Q: What does PET-OMAD-S (machine-learned potential) give for HfSiC2 (P-4m2) (remark: without LO-TO splitting)?
A: The highest phonon wavenumber at q = 0 (without LO–TO splitting) is 765 1/cm.

Q: What does DFT-PBEsol give for Ni2S2Tl (I4/mmm) (remark: without LO-TO splitting)?
A: The highest phonon wavenumber at q = 0 (without LO–TO splitting) is 316 1/cm.

Q: What does DFT-PBE give for omega-phase zirconium (remark: without LO-TO splitting)?
A: The highest phonon wavenumber at q = 0 (without LO–TO splitting) is 142 1/cm.

Q: What does PET-OMAD-S (machine-learned potential) give for Heusler InPd2Y (remark: without LO-TO splitting)?
A: The highest phonon wavenumber at q = 0 (without LO–TO splitting) is 173 1/cm.

Q: What does PET-OMAD-S (machine-learned potential) give for B19 IrMo (remark: without LO-TO splitting)?
A: The highest phonon wavenumber at q = 0 (without LO–TO splitting) is 233 1/cm.

Task: estimate the DFT-PBE result for nickel disilicide (NiSi2) (Fm-3m) (remark: without LO-TO splitting).
Answer: highest phonon wavenumber at q = 0 (without LO–TO splitting) 312 1/cm

Task: estimate the PET-OMAD-S (machine-learned potential) result for indium monoarsenide (InAs) (remark: without LO-TO splitting).
Answer: highest phonon wavenumber at q = 0 (without LO–TO splitting) 209 1/cm
In experiments on InAs (F-43m), the highest zone-centre phonon is 221.8 cm⁻¹ (polycrystal, 295 K, micro-Raman).

Task: estimate the PET-OMAD-S (machine-learned potential) result for indium monoantimonide (InSb) (pressure: 2 GPa) (remark: without LO-TO splitting).
Answer: highest phonon wavenumber at q = 0 (without LO–TO splitting) 186 1/cm
Experiment gives InSb (zincblende, F-43m) at ambient pressure a highest zone-centre phonon of 179.6 cm⁻¹ (300 K, polarized micro-Raman).

Q: What does DFT-PBE give for Ge2TaTi (R-3m) (remark: without LO-TO splitting)?
A: The highest phonon wavenumber at q = 0 (without LO–TO splitting) is 273 1/cm.

Task: estimate the PET-OMAD-S (machine-learned potential) result for titanium(III) nitride (TiN) (+2.4% strain along the [111] axis, no transverse cell relaxation) (remark: without LO-TO splitting).
Answer: highest phonon wavenumber at q = 0 (without LO–TO splitting) 513 1/cm

Task: estimate the PET-OMat-S (machine-learned potential) result for TiWN2 (P-6m2) (remark: without LO-TO splitting).
Answer: highest phonon wavenumber at q = 0 (without LO–TO splitting) 620 1/cm

Q: What does DFT-r2SCAN give for AgCu2Pt (I-4m2) (remark: without LO-TO splitting)?
A: The highest phonon wavenumber at q = 0 (without LO–TO splitting) is 209 1/cm.

Q: What does DFT-PBEsol give for As2HgO6 (P-31m) (remark: without LO-TO splitting)?
A: The highest phonon wavenumber at q = 0 (without LO–TO splitting) is 704 1/cm.

Q: What does DFT (LDA) give for BGaP2 (P-4m2) (remark: without LO-TO splitting)?
A: The highest phonon wavenumber at q = 0 (without LO–TO splitting) is 684 1/cm.

Q: What does DFT-PBEsol give for AlInN2 (P3m1) (remark: without LO-TO splitting)?
A: The highest phonon wavenumber at q = 0 (without LO–TO splitting) is 755 1/cm.

Q: What does PET-OMAD-S (machine-learned potential) give for CaSb2Sn2 (P-3m1) (remark: without LO-TO splitting)?
A: The highest phonon wavenumber at q = 0 (without LO–TO splitting) is 116 1/cm.

Task: estimate the DFT-PBEsol result for fluorite-type strontium dichloride (remark: without LO-TO splitting).
Answer: highest phonon wavenumber at q = 0 (without LO–TO splitting) 181 1/cm

Q: What does PET-OMat-S (machine-learned potential) give for W5Nb3 (R32) (remark: without LO-TO splitting)?
A: The highest phonon wavenumber at q = 0 (without LO–TO splitting) is 270 1/cm.

Task: estimate the DFT-PBEsol result for MoNbTi (I4mm) (remark: without LO-TO splitting).
Answer: highest phonon wavenumber at q = 0 (without LO–TO splitting) 237 1/cm

Q: What does DFT-PBE give for Ga2InSb3 (I-4m2) (remark: without LO-TO splitting)?
A: The highest phonon wavenumber at q = 0 (without LO–TO splitting) is 203 1/cm.

Q: What does DFT-PBEsol give for lithium iodide (LiI) (P63mc) (+1.5% [11-20]/[0001] shear strain) (remark: without LO-TO splitting)?
A: The highest phonon wavenumber at q = 0 (without LO–TO splitting) is 309 1/cm.
Experimentally, LiI (Fm-3m) has a highest zone-centre phonon of 144 cm⁻¹ (film, far-infrared transmission).

Q: What does PBE+D2 give for L12 scandium trialuminide (pressure: 2.5 GPa) (remark: without LO-TO splitting)?
A: The highest phonon wavenumber at q = 0 (without LO–TO splitting) is 332 1/cm.

Task: estimate the DFT-PBEsol result for cubic Ag2O (Pn-3m) (at 3 GPa) (remark: without LO-TO splitting).
Answer: highest phonon wavenumber at q = 0 (without LO–TO splitting) 597 1/cm
As measured, Ag2O (Pn-3m) at ambient pressure has a highest zone-centre phonon of 540 cm⁻¹ (powder, 300 K, far-infrared absorption).

Task: estimate the PET-OMAD-S (machine-learned potential) result for In4P3Sb (I-42m) (remark: without LO-TO splitting).
Answer: highest phonon wavenumber at q = 0 (without LO–TO splitting) 319 1/cm